DFT results

- AuZnGa (P-62m), (10-10) surface, 18.8 Å film: r2SCAN average nearest-neighbor distance 2.637 angstrom, film thickness measured between the outermost atomic centers 17.07 angstrom, minimum atomic pair distance r_min 2.571 angstrom
- CoNiSi4, (11-20) slab, roughly 9 Å in thickness, a {110} face of the cubic parent, outermost cobalt substituted with platinum: PBEsol workfunction 4.93 eV
- GaAl2As2Sb (Cm): PET-OMAD-S (machine-learned potential) frequency of the lowest Γ-point optical mode (negative values denote imaginary frequencies) 69.78 cm^-1
- SnSiO4 (Cmmm), (0 1 0)-oriented surface, 6.4 Å thin film: PBEsol EA 5.94 eV
- RuIr (P-6m2), (11-20) surface, 9.5 Å film: PW91 (remark: doubtful: it includes the strain energy of another functional's geometry) specific surface energy 3.51 J/m²
- Na2SnWO6 (R-3), Mo substituting for W, 1/4 substitution: HSE06@PBE calculated largest eigenvalue gap in the neighborhood of the Fermi level 4.357 eV, calculated HOMO-LUMO gap 4.357 eV
- CrCoCu (Imm2), (1 0 0)-oriented surface, 5.0 Å thin film: PBEsol (remark: doubtful) average nearest-neighbor distance 2.289 angstrom, film thickness measured between the outermost atomic centers 4.094 angstrom, minimum atomic pair distance r_min 2.186 angstrom
- YInAl2O6 (R32): PBE calculated band gap 2.27 eV
- Nb5CrGa2 (P-4m2): PET-OMat-S (machine-learned potential) arithmetic mean of the Voigt and Reuss shear moduli 46.72 GPa, polycrystalline Young's modulus (Hill) 126.4 GPa, highest zone-center phonon frequency of the computed cell 230.7 cm^-1, alloy formation enthalpy from the Pm-3n parent compounds Cr3Ga and Nb3Ga 37.05 meV atom⁻¹
- cristobalite-like germanium diselenide (I-42d), (1 1 0)-oriented surface, 6.1 Å thin film: PBEsol ionization potential (IP) 5.72 eV
- W2MoS4Se2 (Cm): PET-MAD-S 1.6+D3(BJ) (machine-learned potential) frequency of the lowest Γ-point optical mode (negative values denote imaginary frequencies) 103.0 cm^-1
- CdHgS2 (P3m1), (11-20)-oriented surface, 6.2 Å thin film: PBEsol average nearest-neighbor distance 2.461 angstrom, film thickness measured between the outermost atomic centers 4.408 angstrom, minimum atomic pair distance r_min 2.418 angstrom
- BST50 (P4mm): r2SCAN+rVV10 calculated largest eigenvalue gap in the neighborhood of the Fermi level 2.218 eV, calculated HOMO-LUMO gap 2.218 eV [expt.: Ba0.5Sr0.5TiO3 (alloy, Pm-3m): optical gap 3.2 eV (film, spin-coated at 8000 rpm on Si(100), annealed 850 C, reflectance Tauc plot)]
- monoclinic GeP (C2/m), sheet, 2 layers: PBE0@PBE calculated band gap 2.30 eV [expt.: bulk GeP (C2/m): band gap 0.9 eV]
- BiSb5S4Te5 (P1), neutral Sb vacancy (site 4 of 5), 30-atom cell: r2SCAN+D3(BJ) average outward displacement of the defect's nearest neighbors 0.092 angstrom, maximum change in position of a host atom 0.673 angstrom
- cadmium oxide (F-43m), (1 1 0)-oriented surface, 10.8 Å thin film: rSCAN EA 5.27 eV